| Crystal | Space group | System | Method | Remark | Result | observed |
|---|---|---|---|---|---|---|
| In2GeSiO7 | Cm, monoclinic | -1% biaxial strain parallel to (010) | SevenNet-l3i5 (machine-learned potential) | - | energy relative to the unstrained cell 1.437 meV/atom; mean in-plane stress, positive in tension -1.764 GPa | - |
| Ge4S3Se | Cmmm | - | GGA-PBE | - | volume 20.9 Å³ per atom | - |
| chalcopyrite CuGaS2 | I-42d | - | r2SCAN0 | - | calculated band gap 2.80 eV | band gap = 2.4 eV (chalcopyrite, 300 K) |
| CoAg | R-3m | +1.5% uniaxial strain along [0001] | EAM (force field) | - | volume 14.4 Å³ per atom | - |
| CdAgN | P63/mmc, hexagonal | - | PET-OMat-S (machine-learned potential) | - | elastic constant C11 -271.5 GPa; elastic constant C12 534.7 GPa; elastic constant C13 54.25 GPa; elastic constant C33 57.53 GPa; elastic constant C44 5.15 GPa | - |
| ZrSnSe4 | - | sheet, +6% biaxial strain in its plane | GGA-PBE | - | lowest optical phonon at the zone centre (negative if imaginary) -51.91 cm⁻¹ | - |
| Ga8Te2Se3S3 | P3m1, trigonal | - | PBE+D3(BJ) | - | density 4.814 g/cm³; mean distance to the nearest neighbour 2.462 Å; lattice constant a 3.799 Å; lattice constant c 31.63 Å; mean distance from the Ga site to its 4 nearest neighbours 2.480 Å | - |
| ordered Ge0.5Si0.5O2 | P-3m1, trigonal | - | GGA-PBE | - | energy of formation -2.11 eV per atom | - |
| VTiGeSi3 | C2, monoclinic | - | GGA-PBE | - | shortest distance from Ti to its first shell of neighbours 2.538 Å; longest distance from Ti to its first shell of neighbours 2.800 Å | - |
| ZnHgSSe | P3m1, trigonal | +1.6% biaxial strain parallel to (0001) | GGA-PBEsol | - | energy relative to the unstrained cell 3.455 meV/atom; mean in-plane stress, positive in tension 1.506 GPa | - |
| ordered Ge0.5Si2.5N4 | Pm, monoclinic | -1.6% biaxial strain parallel to (010) | GFN1-xTB (tight binding) | - | calculated smallest direct gap 4.507 eV | - |
| Co2BeSi | Fm-3m, cubic | at the lattice parameters of MnCo2Si | r²SCAN | - | density of states within about 0.2 eV of the Fermi level 0.491 states/eV per atom; mean Fermi velocity 3.537 10⁵ m/s; spin polarisation near the Fermi level 61.75 %; largest spin moment on one atom 0.298 μB | - |
| Mo2WSi6 | C222, orthorhombic | -1.5% biaxial strain parallel to (010) | GGA-PBE | - | volume 13.3 Å³ per atom | - |
| NbPCl | P-6m2 | - | GGA-PBE | - | density of states within about 0.4 eV of the Fermi level 0.644 states/eV per atom | - |
| HfNb4C2N3 | R-3m | - | GGA-PBE | - | lattice constant a 3.166 Å; lattice constant c 38.74 Å; density 9.127 g/cm³; mean distance to the nearest neighbour 2.220 Å | - |
| CoGe2 (cobalt digermanide) | Cmce, orthorhombic | - | GGA-PBE | - | energy of formation -0.08 eV per atom | - |
| SnCdS3 | - | atomically thin sheet, +1.5% equibiaxial in-plane strain | PBE+D3 | doubtful | work function 6.53 eV | - |
| Mo2NbTi | Imm2, orthorhombic | [100] axis strained by +1.6%, remaining dimensions unchanged | r²SCAN | - | density of states within about 0.2 eV of the Fermi level 0.848 states/eV per atom; mean Fermi velocity 4.170 10⁵ m/s; energy relative to the unstrained cell 3.630 meV/atom; uniaxial stress, positive in tension 4.950 GPa | - |
| GeBi3SbTe7 | P3m1, trigonal | - | rev-vdW-DF2 | - | energy of formation -0.20 eV per atom | - |
| ordered Si1.5Ge0.5C | P3m1, trigonal | at 2 GPa | GGA-PBEsol | - | density of states within about 0.2 eV of the Fermi level 0.237 states/eV per atom | - |
| tetragonal zirconium dioxide | - | - | GW (G0W0@PBE) | - | calculated band gap 5.50 eV | band gap = 5.8 eV (tetragonal) |
| Ga6PN5 | P31m, trigonal | +0.5% biaxial strain parallel to (0001) | GGA-PBEsol | without LO-TO splitting | top optical phonon 640 cm⁻¹ | - |
| SnSi2Ge3 | Imm2, orthorhombic | -1% uniaxial strain parallel to [010] | GGA-PBEsol | - | lattice constant a 4.045 Å; lattice constant b 12.00 Å; lattice constant c 5.748 Å; density 4.676 g/cm³; mean distance to the nearest neighbour 2.422 Å; shortest distance from Sn to its first shell of neighbours 2.594 Å | - |
| CuAgMg | Imma, orthorhombic | +1% uniaxial strain parallel to [010] | GGA-PBEsol | - | density of states within about 0.2 eV of the Fermi level 0.386 states/eV per atom; energy relative to the unstrained cell 0.362 meV/atom; uniaxial stress, positive in tension 0.747 GPa | - |
| TiSi2O6 | C222, orthorhombic | - | GGA-PBE | - | lowest optical phonon at the zone centre (negative if imaginary) -48.37 cm⁻¹; mean electronic relative permittivity 2.759 | - |
| β-tridymite SiO2 | P63/mmc | +1.6% biaxial strain in the (10-10) plane | HSE06@PBE | - | calculated band gap 7.08 eV | unstrained SiO2 (phase not stated): band gap = 9.0 eV (indirect) |
| ordered Si1.5Ge0.5Ta | F222, orthorhombic | - | PET-OMat-S (machine-learned potential) | - | volume 16.5 Å³ per atom | - |
| ZrHfMo2Si4 | Pmm2 | - | optB88-vdW | - | density of states within about 0.2 eV of the Fermi level 0.712 states/eV per atom | - |
| ordered ZrS1.5Se0.5 | P3m1, trigonal | - | PBE+D3(BJ) | doubtful | density of states within about 0.2 eV of the Fermi level 0.195 states/eV per atom | - |
| MnPS3 (manganese phosphorus trisulfide) | C2/m, monoclinic | - | MS2 | - | largest spin moment on one atom 4.222 μB | ordered moment = 4.43 μB (for Mn, by neutron diffraction) |
| MnCu3KS4 | P-43m, cubic | +1.5% biaxial strain parallel to (001) | GGA-PBEsol | - | net moment 0.33 μB per atom | - |
| CoIrSi4 | R-3m, rhombohedral | - | SevenNet-l3i5 (machine-learned potential) | - | volume 14.1 Å³ per atom | - |